{"compound": "CdZn3S2SeTe", "space_group": "Cm, No. 8", "system": "(001) in-plane biaxial strain of +1%", "method": "DFT-PBEsol", "atomic volume [A^3/atom]": 23.7}
{"compound": "GaInCd3O6", "space_group": "R3m, No. 160", "system": "under 10 GPa pressure", "method": "DFT-PBEsol", "atomic volume [A^3/atom]": 13.3}
{"compound": "Al4Ga4P7As", "space_group": "P3m1, No. 156", "system": "+1% axial strain in the [0001] direction", "method": "GFN1-xTB (tight binding)", "atomic volume [A^3/atom]": 22.2}
{"compound": "ZrSi5N8", "space_group": "Pm, No. 6", "method": "GFN1-xTB (tight binding)", "atomic volume [A^3/atom]": 12.0}
{"compound": "AlGa2PSb2", "space_group": "P3m1, No. 156", "system": "(0001) in-plane biaxial strain of +1.5%", "method": "DFT-PBEsol", "atomic volume [A^3/atom]": 26.5}
{"compound": "Pb2SeTe", "space_group": "R-3m, No. 166", "method": "GFN1-xTB (tight binding)", "atomic volume [A^3/atom]": 27.9}
{"compound": "Au7GeSi", "space_group": "P3m1, No. 156", "method": "DFT-PBE", "atomic volume [A^3/atom]": 18.0}
{"compound": "rock-salt scandium nitride", "space_group": "Fm-3m, No. 225", "method": "DFT-r2SCAN", "atomic volume [A^3/atom]": 11.5, "expt.": "volume = 10.94 Å³/atom (diffraction)"}